Rb2TeBr3Cl3 (Cm); PBEsol+D3(BJ); computed band gap 1.64 eV
CsLiS (P6̄m2); DFT (LDA); computed band gap 2.22 eV
CaF2-type PtAl₂, shear strain of +1.12% between the [001] and [110] directions; DFT-HSE06; computed band gap 0.00 eV [experiment: unstrained PtAl2 (Fm-3m): band gap 0 eV (a metal, no gap)]
Pb4SSe3 (P4/mmm); DFT-HSE06; computed band gap 0.74 eV
CdHg₂ZnS₄ (Cm), -1.5% uniaxial strain parallel to [100]; DFT-HSE06; computed band gap 1.35 eV
NaVOCl₄ (C2), with the lattice vectors of NaTaOCl₄; HSE06+D3(BJ); computed band gap 2.48 eV
InPS₄ (I4̄), +1% uniaxial strain parallel to [001]; DFT-PBEsol; computed band gap 2.25 eV [experiment: unstrained InPS4 (I-4): band gap 3.44 eV]
Ti₂Ru₃P₂ (R3m); DFT-HSE06; computed band gap 1.10 eV